First-principles data

formula & symmetry & system & lab value & method & remark & result \\
\hline
Sn7Se5Te2 & R-3m & +4.5% shear strain between [11-20] and [0001] & - & HSE06 hybrid DFT & - & theoretical band gap 0.00 eV \\
ordered Ga$_{0.2}$Al$_{0.8}$N & Immm & P = 3 GPa & - & DFT (PBEsol) & without LO-TO splitting & highest zone-center phonon frequency 780 cm⁻¹ \\
MoAl & Cmmm & - & - & PET-OMAD-S (machine-learned potential) & - & formation energy -0.13 eV per atom \\
RuTiAl & I4mm & shear strain of +2.25% between the [110] and [001] directions & - & r2SCAN meta-GGA & - & net magnetic moment 0.32 μB per atom \\
Ga$_{2}$Te$_{5}$ & I4/m & - & - & DFT (PBEsol) & - & lowest optical phonon at the zone centre (negative if imaginary) 60.08 cm⁻¹ \\
Cs$_{3}$SO$_{4}$Br & P$\bar{4}$3m & - & - & MS2 & - & formation energy -1.81 eV per atom \\
Ti$_{4}$InO$_{2}$S & P$\bar{6}$m2 & - & - & DFT-LDA & doubtful: the average over energy may be far from the value at the Fermi level itself, and can even change the other way & density of states within about 0.2 eV of the Fermi level 0.665 states/eV per atom \\
Al$_{2}$BP$_{3}$ & P3m1 & ε = +3% along [0001], all other strain components zero & - & WC & - & theoretical band gap 0.76 eV \\
MnHgCl2 & C2/m & - & - & r2SCAN meta-GGA & - & net magnetic moment 0.00 μB per atom \\
In2GaN3 & Pm & - & - & HISS & - & theoretical band gap 1.84 eV \\
BaAgAuF6 & C2 & +4.5% shear strain between [001] and [010] & - & vdW-DF-C09 & doubtful: the gap is so narrow that the bands may be crossed or inverted & theoretical band gap 0.06 eV \\
L10 CoPt & P4/mmm & +2.4% uniaxial strain along [110], other dimensions held & CoPt (P4/mmm): ordered moment 1.7 μB (for Co, on a powder) & r²SCAN+SOC & - & density of states within about 0.2 eV of the Fermi level 0.839 states/eV per atom; largest spin moment on one atom 2.176 μB; largest orbital moment on one atom, in size 0.071 μB \\
TaMoN$_{2}$ & Pmn2$_{1}$ & - & - & rMS-RPBEl & - & volume 12.4 Å³ per atom \\
CaMgS$_{2}$ & R$\bar{3}$m & - & - & HSE06 hybrid DFT & - & theoretical band gap 3.74 eV \\
alpha-CF$_{4}$ & - & P = 4 GPa & - & PET-OMAD-S+D3(BJ) (machine-learned potential) & - & lowest optical phonon at the zone centre (negative if imaginary) 69.88 cm⁻¹ \\
Ti$_{2}$GaP & Cmcm & - & - & r²SCAN+SOC & - & density of states within about 0.2 eV of the Fermi level 0.523 states/eV per atom \\
SrGeNb2O8 & C2/m & - & - & DFT (PBEsol) & - & volume 15.0 Å³ per atom \\
ZrNbRe2 & P4/mmm & +2.25% shear strain between [100] and [001] & - & HSEsol & without LO-TO splitting & highest zone-center phonon frequency 299 cm⁻¹ \\
MnGeO$_{3}$ & Pmma & - & - & rVV10 & not the ground state & lowest optical phonon at the zone centre (negative if imaginary) 24.65 cm⁻¹ \\
RbKNaAs & F-43m & - & - & DFT (PBEsol) & - & bulk modulus 18 GPa \\
10H-SiC & P3m1 & +1% uniaxial strain along [0001], other dimensions held & unstrained SiC (cubic, F-43m): smallest direct gap 6.0 eV (300 K) & PBE0-1/3 & - & theoretical smallest direct gap 5.501 eV \\
KBrCl$_{2}$ & R$\bar{3}$m & - & - & vdW-DF-cx & - & lowest optical phonon at the zone centre (negative if imaginary) 73.05 cm⁻¹ \\
CuAl$_{2}$Se$_{4}$ & I$\bar{4}$2m & - & - & TASK & - & theoretical band gap 0.00 eV \\
Co$_{2}$MnSn & Fm$\bar{3}$m & - & - & PBEsol+DMFT & - & largest lasting moment of a d shell in the paramagnet 3.559 μB; largest instantaneous moment of a d shell 3.708 μB \\
SiP & P$\bar{3}$m1 & -2% (0001) biaxial strain & - & r²SCAN+D3(BJ) & - & strain normal to the (0001) plane 1.602 % \\
WMoS$_{3}$Se & P3m1 & +2.4% [0001] uniaxial strain & - & MGGAC & - & theoretical band gap 0.74 eV \\
EuLaPd$_{2}$Sb$_{2}$ & P$\bar{3}$m1 & - & - & r2SCAN meta-GGA & - & density of states within about 0.2 eV of the Fermi level 1.417 states/eV per atom; spin polarisation near the Fermi level 82.68 %; shear modulus (Hill average) 28.60 GPa; Young's modulus (Hill average) 75.90 GPa; elastic constant C11 142.3 GPa; elastic constant C12 98.15 GPa \\
Sr$_{3}$AsClBr$_{2}$ & P4/mmm & - & - & HSE06 hybrid DFT & - & theoretical band gap 2.32 eV \\
CsHF & C2/m & +1.5% uniaxial strain along [100] & - & r2SCAN meta-GGA & doubtful & energy relative to the unstrained cell 0.626 meV/atom; uniaxial stress, positive in tension 0.548 GPa \\
Sc$_{3}$Bi$_{2}$S & C2/m & - & - & r2SCAN meta-GGA & - & lattice constant a 7.066 Å; lattice constant b 12.32 Å; lattice constant c 3.996 Å; density 6.766 g/cm³; mean distance to the nearest neighbour 2.796 Å; mean distance from S to its 6 nearest neighbours 2.748 Å \\
Fe$_{3}$Ge & Fm$\bar{3}$m & - & saturation moment per atom 1.323 μB (saturation magnetisation) & DFT-LDA & - & net magnetic moment 1.28 μB per atom \\
MnAl & Pm$\bar{3}$m & - & - & TPSS & - & theoretical band gap 0.00 eV \\